PdAu2Ga (Fmmm) by PET-OMat-S (machine-learned potential) => volume 16.7 Å³/atom
WRu2Zn (Fm-3m), at 5 GPa by DFT-r2SCAN => volume 13.8 Å³/atom
SrCa3Zn2 (P4/mmm, #123) by DFT-r2SCAN => resistivity at 300 K 24.1 μΩ cm
bismuth oxide (R-3c, #167) by DFT-PBEsol => volume 15.9 Å³/atom [experiment: Bi2O3 (P-421c): volume = 16.88 Å³/atom (diffraction)]
Mo4Pt (R-3m, #166) by DFT-r2SCAN => volume 15.6 Å³/atom
AlBN2 (P-4m2, #115), +2.25% shear strain between [100] and [001] by DFT-HSE06 => calculated band gap 4.44 eV
Ca5MgGe2O2 (Imm2, #44) by TPSS (remark: doubtful: it includes the strain energy of another functional's geometry) => energy of mixing from Ca3GeO and Mg3GeO in the Imma structure 12.31 meV/atom
sodium yttrium oxide (P63/mmc, #194), -2% uniaxial strain along [11-20] by DFT-r2SCAN => lowest optical phonon at the zone centre (negative if imaginary) 34.61 cm⁻¹, mean electronic relative permittivity 3.333, long-wavelength refractive index (mean over directions) 1.826
silicon carbide (Pnnm, #58), at 9 GPa by DFT-r2SCAN => volume 10.4 Å³/atom [experiment: SiC (R3m) at ambient pressure: volume = 10.35 Å³/atom (diffraction)]
ZrTiHf2O8 (C222, #21), on the lattice of ZrTiGe2O8 by DFT-HSE06 => calculated band gap 5.04 eV
NiAl (Pmmn) by DFT-HSE06 (remark: doubtful: it includes the strain energy of another functional's geometry) => energy relative to the CsCl type structure 68.32 meV/atom
Mg2BeCd3Te6 (P3m1, #156) by PET-OMat-S (machine-learned potential) => elastic constant C44 12.18 GPa, Poisson's ratio (Hill average) 0.338, longitudinal speed of sound in a polycrystal 3.366 km/s, transverse speed of sound in a polycrystal 1.667 km/s, elastic Debye temperature 172.8 K
anatase TiO2 (I41/amd), -0.8% uniaxial strain along [001] by PET-OMAD-S (machine-learned potential) => volume 11.3 Å³/atom [experiment: unstrained TiO2 (I41/amd): volume = 11.35 Å³/atom (298 K, diffraction)]
boron monosulfide (P-3m1, #164) by mBEEF => calculated smallest direct gap 3.579 eV
Ti2AlSiGe (Imm2, #44), on the lattice of Hf2AlSiGe by DFT-r2SCAN (remark: without LO-TO splitting) => highest zone-center phonon 407 cm-1
BaLiSn (P63/mmc) by DFT-r2SCAN (remark: doubtful: it relaxed to a cell whose proportions differ from the given one's by over 8%) => formation energy -0.54 eV/atom
LaY3Pd4O10 (Pm, #6) by DFT-r2SCAN => density 7.112 g/cm³, mean distance to the nearest neighbour 2.094 Å, lattice constant a 6.477 Å, lattice constant b 5.511 Å, lattice constant c 6.484 Å, β of the conventional cell 90.13 °
Ba2Fe2Rh2SbAs3 (C2, #5) by MACE-MPA-0 (machine-learned potential) => lowest optical phonon at the zone centre (negative if imaginary) 47.64 cm⁻¹
WNi3Mg2 (P4/mmm, #123) by DFT (LDA) => elastic constant C33 184.5 GPa, elastic constant C44 103.6 GPa, Poisson's ratio (Hill average) 0.284, longitudinal speed of sound in a polycrystal 5.316 km/s, transverse speed of sound in a polycrystal 2.921 km/s, elastic Debye temperature 413.4 K
RbLiTl2BrCl3 (Pm, #6) by PET-OMAD-S (machine-learned potential) => formation energy -1.36 eV/atom
Cu2HgPbSSe3 (Cm, #8) by PET-MAD-S 1.6 (machine-learned potential) => lowest optical phonon at the zone centre (negative if imaginary) 36.94 cm⁻¹
BaMgSF2 (P4mm, #99) by DFT-HSE06 => calculated smallest direct gap 4.477 eV
SnSi2 (I-4m2, #119), at 2 GPa by DFT-r2SCAN => lowest optical phonon at the zone centre (negative if imaginary) 67.82 cm⁻¹, mean lattice thermal conductivity at 300 K 50.94 W/(m K), lattice thermal conductivity across the c axis at 300 K 56.43 W/(m K), mean lattice thermal conductivity at 300 K with a single isotope of each element 57.13 W/(m K)
I2Br (C2), +3% uniaxial strain along [010] by DFT (LDA) (remark: without LO-TO splitting) => highest zone-center phonon 174 cm-1